DFT results

Compound; Space group; System; Functional; Result; lab value
SnPtTe4; P-3m1; -; LDA; lowest zone-center optical phonon frequency (negative if imaginary) 39.29 cm-1; -
GaAl3Sb2As2; Pm; under uniaxial strain of +2% in the [010] direction; GLLB-SC; theoretical band gap E_g 0.76 eV; -
Co-Ni-Cu-Al compound CoNiCuAl3; Amm2; strained +3% in shear between [100] and [001]; r2SCAN; "average nearest-neighbor distance ⟨d_NN⟩ 2.438 angstrom; minimum first-shell coordination distance d_min of Ni 2.426 angstrom; longest Ni bond length in the first coordination shell 2.546 angstrom"; -
HfNbS4 (hafnium niobium sulfide); -; 2D slab, biaxially strained in plane by -2%; PBEsol; electronic density of states near the Fermi level (within about 0.2 eV) 0.338 states/eV per atom; -
In4S3Te3; C2/m; +2% biaxial strain in the (100) plane; r2SCAN+rVV10; "E_strained − E_unstrained 6.477 meV/atom; average in-plane stress (σ_xx + σ_yy)/2 (tensile > 0) 1.854 GPa"; -
PbBi2Te4; I-4m2; -; PBEsol; average volume per atom 35.0 Å³/atom; -
Cd2Sc2AlGaO8; Pm; -; PBE; CBM effective mass 0.39 m₀; -
Ge6Si5C; P3m1; under biaxial strain of -1.6% in the (11-20) plane; SevenNet-0 (machine-learned potential); "E_strained − E_unstrained 4.155 meV/atom; average in-plane stress (σ_xx + σ_yy)/2 (tensile > 0) -2.054 GPa"; -
Si3C2Ge; I-4m2; under uniaxial strain of +0.8% in the [110] direction; PBEsol; electronic density of states near the Fermi level (within about 0.2 eV) 0.197 states/eV per atom; -
Au2CuGe3 (gold copper germanide); P-3m1; -; PBE; average volume per atom 18.8 Å³/atom; -
Ni3Cu3Sn2; Amm2; -; vdW-DF-cx; average volume per atom 13.2 Å³/atom; -
BiVO4 (bismuth vanadium oxide); P4/nbm; under uniaxial strain of +2.4% in the [100] direction; r2SCAN; "E_strained − E_unstrained 2.384 meV/atom; uniaxial stress σ (positive in tension) 2.476 GPa"; -
Hf3S4Se2; Cm; under biaxial strain of +0.5% in the (010) plane; SevenNet-0+D3(BJ) (machine-learned potential); "E_strained − E_unstrained 0.315 meV/atom; average in-plane stress (σ_xx + σ_yy)/2 (tensile > 0) 0.443 GPa"; -
HfZr2TiN4; P2/m; -; PBE; average volume per atom 11.4 Å³/atom; -
cristobalite-like BAsO4; -; -; PBE; "crystal density 3.438 g/cm³; average nearest-neighbor distance ⟨d_NN⟩ 1.521 angstrom; cell length a 4.588 angstrom; lattice parameter c 6.873 angstrom; average B-site bond length (4 nearest neighbors) 1.481 angstrom"; density 3.64 g/cm³, a = 4.467, c = 6.79 Å (tetragonal)
Fe3Co5B4 (iron cobalt boride); Amm2; under uniaxial strain of +3% in the [010] direction; PBE; net magnetic moment μ 0.91 μB/atom; -
SnSi3C2Ge2; Pmm2; -; PBEsol; average volume per atom 16.3 Å³/atom; -
GeSnS2Se2; -; 2D slab; LAK; E_vac − E_VBM 6.36 eV; -
CdAlGaS4 (cadmium aluminum gallium sulfide); I-4; under biaxial strain of -1% in the (110) plane; PBE; theoretical lowest direct band-gap energy E_dir 2.470 eV; -
HfSeTe; -; 2D slab, biaxially strained in plane by +1.2%; PBEsol; "electronic density of states near the Fermi level (within about 0.2 eV) 0.198 states/eV per atom; E_strained − E_unstrained 1.705 meV/atom; avg. in-plane σ_2D (tension > 0) 0.714 N/m"; -
La-Au-Ag-Sn compound La2Au4AgSn; R-3m; -; PBEsol; theoretical band gap E_g 0.00 eV; -
LiTl2InF6 (lithium thallium indium fluoride); Fm-3m; under uniaxial strain of +2% in the [001] direction; r2SCAN; "average ε_∞ 2.936; zero-frequency electronic refractive index (directional average) 1.713; n_e − n_o -0.003"; -
Ba2ZrTiO6; Fm-3m; -; PBEsol; "cell length a 8.146 angstrom; crystal density 6.263 g/cm³; average nearest-neighbor distance ⟨d_NN⟩ 2.170 angstrom"; -
diamond cubic Sn; -; -; LDA; average volume per atom 33.0 Å³/atom; volume 34.19 Å³/atom (diffraction)